DFT results

| Compound | Space group | System | Theory | Result | measured |
|---|---|---|---|---|---|
| In₂GaP₂As | No. 164 | substitutional selenium impurity at the arsenic site, 1/4 substitution | PET-OMat-S (machine-learned potential) | substitution energy E_sub -0.9 eV | - |
| Fe₈Al₂Si | No. 12 | (001)-oriented surface, 5.3 Å thick layer | N12 | electronic DOS in a window of about ±0.2 eV centered on the Fermi energy 0.938 states/eV per atom; electron spin polarization in an energy window around EF -40.37 %; largest single-site spin moment (m_max) 2.563 μ_B | - |
| ordered ScP₀.₅As₀.₅ | No. 166 | (112̄0)-oriented surface, 3.8 Å thick layer | HISS | computed lowest direct band-gap energy E_dir 2.104 eV | - |
| SrCa₃Rh | No. 166 | - | HISS | electronic DOS in a window of about ±0.4 eV centered on the Fermi energy 0.620 states/eV per atom | - |
| Mn₃Si | No. 59 | - | HISS | electronic DOS in a window of about ±0.2 eV centered on the Fermi energy 0.233 states/eV per atom; electron spin polarization in an energy window around EF 30.77 %; largest single-site spin moment (m_max) 3.624 μ_B | Mn3Si (Fm-3m): ordered moment = 1.72 μB (single crystal, for Mn, single-crystal neutron diffraction) |
| LaScGa₆ | No. 123 | neutral nitrogen at an interstitial site, 32-atom host supercell, chemical potentials taken from the elemental phases | r2SCAN | defect formation enthalpy ΔHf 0.3 eV | - |
| ScHf₅N₅ | No. 2 | substitutional carbon impurity at the nitrogen site (site 2 of 3), 1/15 substitution | HSE06 | electronic DOS in a window of about ±0.4 eV centered on the Fermi energy 0.248 states/eV per atom | - |
| Ti₅GeSb₂ | No. 140 | (101)-oriented surface, 9.2 Å thick layer | PET-OMat-S (machine-learned potential) | surface energy per unit area 1.3 J/m2 | - |